| compound | space group | case | theory | remark | result | experiment |
|---|---|---|---|---|---|---|
| AlB2P2As | I-4m2 | - | PBE | doubtful | electron band mass 0.36 mₑ | - |
| NaCl-type SmO | - | - | PBE | - | cell volume per atom 16.0 Å^3/atom | volume 15.52 Å³/atom (diffraction) |
| GeSe | P6_3/mmc | - | revTPSS | - | density of electronic states g(E) within roughly 0.2 eV on either side of the Fermi level 0.143 states/eV per atom | - |
| zinc-blende AlP | F-43m | - | r2SCAN+D3(BJ) | - | computed smallest direct gap 4.005 eV | smallest direct gap 3.62 eV |
| P-AuBr | - | - | vdW-DF-C09 | - | cell volume per atom 26.4 Å^3/atom | volume 28.02 Å³/atom (diffraction) |
| Pd4Au3Ag2Sn3 | P-3m1 | -2.4% biaxial strain in the (11-20) plane | r2SCAN | - | cell volume per atom 17.3 Å^3/atom | - |
| SnZrMg4O8 | P2/m | +4.5% biaxial strain in the (001) plane, other dimensions held | r2SCAN | - | mean NN distance 2.072 Å; shortest bond length from Mg to its first coordination sphere 2.059 Å; maximum first-shell Mg–neighbour separation r_max 2.536 Å | - |
| PtRu3 | Pmm2 | +1.6% uniaxial strain along [010], other dimensions held | PBE | - | density of electronic states g(E) within roughly 0.2 eV on either side of the Fermi level 1.107 states/eV per atom; mean Fermi speed 3.850 10⁵ m/s | - |
| Sn2CGe | R3m | - | PET-OMat-S (machine-learned potential) | - | C44 31.85 GPa | - |
| ZnBeS2 | I-42d | - | SevenNet-0 (machine-learned potential) | without LO-TO splitting | ω_max(Γ) 526 1/cm | - |
| Pt6GeSi2 | P-62m | -3% uniaxial strain along [11-20] | PBE | - | density of electronic states g(E) within roughly 0.2 eV on either side of the Fermi level 0.215 states/eV per atom | - |
| Pt3Pd4NiSi8 | Pm | at 3 GPa | LDA | - | lattice constant a 5.465 Å; unit cell dimension b 3.466 Å; unit-cell parameter c 11.79 Å; mass per unit volume 9.624 g/cm3; mean NN distance 2.378 Å; shortest bond length from Ni to its first coordination sphere 2.313 Å | - |
| TaScO4 | P-4m2 | - | r2SCAN | - | reciprocal of the direction-averaged inverse hole effective mass 1.237 mₑ | - |
| Rb5PF2 | P4/mmm | - | PET-MAD-S 1.6 (machine-learned potential) | doubtful: it relaxed to a cell whose proportions differ from the given one's by over 8% | enthalpy of formation -1.53 eV/atom | - |
| Si5Ge3 | P-43m | at 2 GPa | PBE+D3(BJ) | - | reciprocal of the direction-averaged inverse hole effective mass 0.179 mₑ | - |
| CoPt3GeSi3 | Pm | at 16 GPa | PBEsol | - | lattice constant a 5.300 Å; unit cell dimension b 3.461 Å; unit-cell parameter c 5.823 Å; mass per unit volume 12.45 g/cm3; mean NN distance 2.325 Å | - |
| Ta3ZrSi4 | Pmm2 | - | PBEsol | - | density of electronic states g(E) within roughly 0.2 eV on either side of the Fermi level 0.461 states/eV per atom | - |
| Pd6GeSi2 | P-6 | -2.25% uniaxial strain along [0001] | rev-vdW-DF2 | - | density of electronic states g(E) within roughly 0.2 eV on either side of the Fermi level 0.220 states/eV per atom | - |
| Cd | P6/mmm | - | PET-OMat-S (machine-learned potential) | doubtful: it relaxed to a cell whose proportions differ from the given one's by over 8% | cell volume per atom 24.4 Å^3/atom | Cd (P63/mmc): volume 21.59 Å³/atom (diffraction) |
| MnSe | P63/mmc | - | PBEsol | not the ground state | mass per unit volume 6.440 g/cm3; mean NN distance 2.589 Å; lattice constant a 3.761 Å; unit-cell parameter c 5.636 Å; average Mn-site bond length (6 nearest neighbors) 2.589 Å | MnSe (Fm-3m): density 5.55 g/cm³ (288 K) |
| FeMn3Co2O8 | R-3m | - | PBE+U | - | maximum spin magnetic moment on a single atom 4.290 Bohr magnetons | - |
| ZrSeS | Imma | - | SCAN | - | cell volume per atom 25.0 Å^3/atom | - |
| ordered Li0.5K0.5Br | P4/mmm | on the lattice of LiTlBr2 | HSE06@PBE | - | computed E_g 4.04 eV | - |
| Zn3CdMg2O6 | Pmmm | - | revPBE | - | computed E_g 1.17 eV | - |